Crystal; Symmetry; System; Theory; Remark; Result; measured
fluorite-type CoSi2; Fm-3m; Al substituting for Si, 1 in 16; LDA; doubtful: it includes the strain energy of another functional's geometry; substitution energy 0.18 eV; -
SnHfGeSiO8; Imm2; -; PBEsol; -; alloy formation enthalpy from the Imm2 parent compounds SnGe₂SiO₈ and SnHf₂SiO₈ 18.61 meV/atom; -
Pb2SSe; R3m; (11-20) surface, 8.4 Å film; LDA; -; "mean nearest-neighbor separation 2.743 Å; distance between the top and bottom atomic planes of the slab 6.242 Å; shortest interatomic distance 2.711 Å"; -
BiSbTe₃; R3m, no. 160; two-dimensional (2D) nanosheet, 1-layer slab; r2SCAN+D4; doubtful: it includes the strain energy of another functional's geometry; formation enthalpy -0.14 eV atom⁻¹; -
In2AlAs3; I-4m2; (100) surface, 8.5 Å film; HSE06@PBE; -; E_vac − E_CBM 3.78 eV; -
Ba₃GaN₃; -; film, in (0001) orientation,, ~8 Å thick, indexed on the ordered crystal's axes, outermost Ga replaced by Sc; PBEsol; -; E_vac − E_CBM 2.04 eV; -
Cs₂SnBrClI₄; I4mm, no. 107; -; PBE; -; volume per atom 43.9 Å³/atom; -
aluminium (Al); Fm3̄m, no. 225; (110) face, film 7.1 angstroms in thickness; r²SCAN; doubtful: it includes the strain energy of another functional's geometry; surface energy σ 1.06 J m⁻²; Al (Fm-3m): mean surface energy 1.08 J/m² (solid at melting point)
LiCuAl₁₀O₁₆; P2/m, no. 10; neutral interstitial F, 28-atom supercell; PBEsol; -; "net spin magnetic moment per cell 1 μ_B; largest single-site spin moment (m_max) 0.610 μ_B"; -
WSeS; C2/m; sheet, 3 layers; PBE+D3(BJ); -; energy of cleavage 0.58 J m⁻²; -
(112̄0) InAl₂N₃ surface; P3m1, no. 156; film 9.8 angstroms in thickness; PBE0@PBE; -; computed Eg 2.85 eV; -
(010) Bi₂Sb₂Se₃Te₃ surface; Cm, no. 8; film 6.3 angstroms in thickness; PET-MAD-S 1.6 (machine-learned potential); -; surface energy σ 0.30 J m⁻²; -
AgTaS3; Cmcm; neutral Ag vacancy, 30-atom cell; PBEsol; -; "mean outward NN displacement Δr around the defect -0.022 Å; largest displacement of a host atom 0.071 Å"; -
GeSi2C2Sn; I-4m2; (100) surface, 3.5 Å film; PBEsol; -; ionization potential (IP) 3.83 eV; -
InGaN₂; R3m, no. 160; -; PBE; doubtful: the gap is so narrow that the bands may be crossed or inverted; computed Eg 0.11 eV; In0.5Ga0.5N (alloy, wurtzite, P63mc): band gap 1.75 eV (film, 295 K, optical absorption)
VGe₂Sb; R3m, no. 160; -; PBEsol; -; "near-Fermi-level density of states (DOS, window half-width ≈ 0.2 eV) 0.750 states/eV per atom; average Fermi velocity 2.507 10⁵ m/s"; -